Computed values

Experiment gives MgB2 (P6/mmm) a superconducting temperature of 39 K (hexagonal). According to isotropic Eliashberg theory in r2SCAN, hexagonal MgB2 has a superconducting critical temperature Tc from the isotropic Eliashberg equations of 15.3 K.
According to isotropic Eliashberg theory in r2SCAN, NbTi3N4 [R-3m] has a superconducting critical temperature Tc from the isotropic Eliashberg equations of 3.5 K.
At the isotropic Eliashberg theory in PBEsol level, Mo3Zr3SiC5 [R3m] shows a superconducting critical temperature Tc from the isotropic Eliashberg equations of 10.5 K.
In the lab, NbB2 (P6/mmm) shows a superconducting temperature of 5.2 K (AlB2 type). According to isotropic Eliashberg theory in r2SCAN, hexagonal NbB2 has a superconducting critical temperature Tc from the isotropic Eliashberg equations of 12.4 K.
According to isotropic Eliashberg theory in PBEsol, rock salt ScSe [Fm-3m] has a superconducting critical temperature Tc from the isotropic Eliashberg equations of 7.2 K.
According to isotropic Eliashberg theory in r2SCAN, NbTcSi [P-62m] (spin-orbit: if heavy) has a superconducting critical temperature Tc from the isotropic Eliashberg equations of 13.0 K.
At the isotropic Eliashberg theory in r2SCAN level, Tc7N [R-3] (spin-orbit: if heavy) shows a superconducting critical temperature Tc from the isotropic Eliashberg equations of 13.0 K.
According to Eliashberg theory (on r2SCAN's linear response, with PBEsol's spin-orbit correction), Ta3TiC2N2 [R-3m] (spin-orbit: if heavy) has a superconducting critical temperature Tc from the isotropic Eliashberg equations of 22.3 K, an anisotropic Eliashberg Tc (r2SCAN, with any spin-orbit correction) of 22.2 K, an electron-phonon coupling strength of 1.64, an ω_log (r2SCAN, with any SOC correction) of 16.2 meV, a Sommerfeld coefficient γ (r2SCAN, SOC-corrected where applicable) of 18.21 mJ/(mol K²) and a clean-limit λL (r2SCAN, SOC-corrected where applicable) of 42 nm.
According to isotropic Eliashberg theory in r2SCAN, Ti6SiN4 [Cmcm] has a superconducting critical temperature Tc from the isotropic Eliashberg equations of 3.9 K.
In experiments on SrSi2 (I41/amd), the superconducting temperature is 3.1 K. At the isotropic Eliashberg theory in r2SCAN level, SrSi2 [P-3m1] (spin-orbit: if heavy) shows a superconducting critical temperature Tc from the isotropic Eliashberg equations of 0.0 K.
At the isotropic Eliashberg theory in r2SCAN level, InCu2Ho2 [P4/mbm] shows a superconducting critical temperature Tc from the isotropic Eliashberg equations of 1.4 K.
According to isotropic Eliashberg theory in r2SCAN, RhNb12Ge3 [Fm-3] (spin-orbit: if heavy) has a superconducting critical temperature Tc from the isotropic Eliashberg equations of 11.5 K.